First-principles data

FeNbPt2 (space group P4/mmm) (in the NbZnPt2 lattice) was studied in LDA (VWN), where its DOS within ~0.2 eV of E_F equals 0.871 states/eV per atom, its mean magnitude of the group velocity on the Fermi surface equals 2.117 10⁵ m/s, its spin polarization near the Fermi level equals -71.78 % and its maximum atom-resolved spin moment equals 1.673 μB.
Within LDA+SOC, NiPt (space group R-3m) (biaxial ε_∥ = -1%, (11-20) plane) is found to have a DOS within ~0.2 eV of E_F of 1.638 states/eV per atom, a maximum atom-resolved spin moment of 0.670 μB and a largest absolute orbital contribution to an atom's magnetic moment of 0.061 μB. In experiments on unstrained Ni0.5Pt0.5 (alloy, Fm-3m), the ordered moment is 0.28 μB (for Ni, magnetic diffuse neutron scattering).
Within r²SCAN, C3GePb3Sn (space group R3m) is found to have a DOS within ~0.2 eV of E_F of 0.342 states/eV per atom.
AlMoNSi (space group P63mc) was studied in SCAN+rVV10, where its DOS within ~0.2 eV of E_F equals 0.466 states/eV per atom.